PET-OMat-S (machine-learned potential) predicts that Cu2SnSb2 (space group R-3m) (remark: without LO-TO splitting) has a highest phonon wavenumber at q = 0 (without LO–TO splitting) of 164 1/cm.
EAM (force field) predicts that TiNi2 (space group Fd-3m) (-1.6% uniaxial strain along [001]) (remark: without LO-TO splitting) has a highest phonon wavenumber at q = 0 (without LO–TO splitting) of 408 1/cm.
vdW-DF predicts that Ca2IrRhN2 (space group Pmmm) (remark: without LO-TO splitting) has a highest phonon wavenumber at q = 0 (without LO–TO splitting) of 866 1/cm.
DFT (PBEsol) gives MgCd2SeSTe (space group Cm, #8) (remark: without LO-TO splitting) a highest phonon wavenumber at q = 0 (without LO–TO splitting) of 330 1/cm.
DFT (PBEsol) gives the Mn-Pd compound MnPd5 (space group Cmmm, #65) (remark: without LO-TO splitting) a highest phonon wavenumber at q = 0 (without LO–TO splitting) of 224 1/cm.
r2SCAN+D4 gives zinc-blende ZnS (space group F-43m) (remark: without LO-TO splitting) a highest phonon wavenumber at q = 0 (without LO–TO splitting) of 279 1/cm. When it is measured, the highest zone-centre phonon is 276.9 cm⁻¹ (inelastic neutron scattering at room temperature).
PET-OMat-S (machine-learned potential) gives the Pt-Pd compound Pt7Pd (space group Fm-3m, #225) (remark: without LO-TO splitting) a highest phonon wavenumber at q = 0 (without LO–TO splitting) of 200 1/cm.
AM05 gives YCo2Ge2 (space group I4/mmm) (+3% biaxial strain in the (001) plane) (remark: without LO-TO splitting) a highest phonon wavenumber at q = 0 (without LO–TO splitting) of 291 1/cm.
GFN1-xTB (tight binding) predicts that B4PAs2Sb (space group Pmm2, #25) (remark: without LO-TO splitting) has a highest phonon wavenumber at q = 0 (without LO–TO splitting) of 735 1/cm.
rev-vdW-DF2 predicts that r-BN (space group R3m) (-3% uniaxial strain along [11-20]) (remark: without LO-TO splitting) has a highest phonon wavenumber at q = 0 (without LO–TO splitting) of 1424 1/cm. As measured, unstrained BN (rhombohedral, ABC stacking, R3m) has a highest zone-centre phonon of 1366 cm⁻¹ (powder, Raman spectroscopy).
MACE-MPA-0 (machine-learned potential) gives TaNi2Si2 (space group I4/mmm) (remark: without LO-TO splitting) a highest phonon wavenumber at q = 0 (without LO–TO splitting) of 532 1/cm.
DFT (PBEsol) gives KGaSiS4 (space group I-4, #82) (remark: without LO-TO splitting) a highest phonon wavenumber at q = 0 (without LO–TO splitting) of 502 1/cm.
DFT (PBEsol) predicts that CsRb2NbSe3Te (space group Cm) (+3% uniaxial strain along [010]) (remark: without LO-TO splitting) has a highest phonon wavenumber at q = 0 (without LO–TO splitting) of 317 1/cm.
DFT (PBEsol) predicts that Heusler TiNi2Sn (remark: without LO-TO splitting) has a highest phonon wavenumber at q = 0 (without LO–TO splitting) of 216 1/cm.
DFT (PBEsol) gives Zr2P2O (space group C2/m, #12) (remark: without LO-TO splitting) a highest phonon wavenumber at q = 0 (without LO–TO splitting) of 600 1/cm.
DFT (PBEsol) gives Ta4NbTiC3 (space group P3m1) (remark: without LO-TO splitting) a highest phonon wavenumber at q = 0 (without LO–TO splitting) of 669 1/cm.
DFT (PBEsol) predicts that the calcium gold copper phosphide Ca2AuCuP2 (space group P-6m2, #187) (-1% biaxial strain in the (10-10) plane) (remark: without LO-TO splitting) has a highest phonon wavenumber at q = 0 (without LO–TO splitting) of 313 1/cm.
r2SCAN meta-GGA predicts that ordered CdBeS1.5Se0.5 (space group R3m, #160) (-1.5% uniaxial strain along [1-100]) (remark: without LO-TO splitting) has a highest phonon wavenumber at q = 0 (without LO–TO splitting) of 615 1/cm.
r2SCAN+D3(BJ)-ATM gives the sodium titanium bismuth oxide NaTi2BiO6 (space group R3, #146) (remark: without LO-TO splitting) a highest phonon wavenumber at q = 0 (without LO–TO splitting) of 822 1/cm.
DFT (PBEsol) predicts that the indium titanium oxide In2Ti2O7 (space group C2/m, #12) (-3% biaxial strain in the (001) plane) (remark: without LO-TO splitting) has a highest phonon wavenumber at q = 0 (without LO–TO splitting) of 903 1/cm.
rVV10 predicts that 2H-WSe2 (+3.6% shear strain between [11-20] and [1-100]) (remark: without LO-TO splitting) has a highest phonon wavenumber at q = 0 (without LO–TO splitting) of 289 1/cm. In experiments on unstrained WSe2 (P63/mmc), the highest zone-centre phonon is 310 cm⁻¹ (resonant Raman scattering).
PET-OMat-S (machine-learned potential) predicts that ordered BeZnS1.75Se0.25 (space group P3m1, #156) (remark: without LO-TO splitting) has a highest phonon wavenumber at q = 0 (without LO–TO splitting) of 608 1/cm.
HSE06 hybrid DFT predicts that Ta2SiC (space group P6_3/mmc, #194) (remark: without LO-TO splitting) has a highest phonon wavenumber at q = 0 (without LO–TO splitting) of 652 1/cm.
DFT (PBEsol) predicts that Ba2Bi2O2S3 (space group C2/m) (remark: without LO-TO splitting) has a highest phonon wavenumber at q = 0 (without LO–TO splitting) of 542 1/cm.